cubic SnP2O7 (Pa-3): theory against experiment

Volume: calculated: DFT (r2SCAN) 14.16 Å³/atom | experiment: 14.04 Å³/atom (diffraction)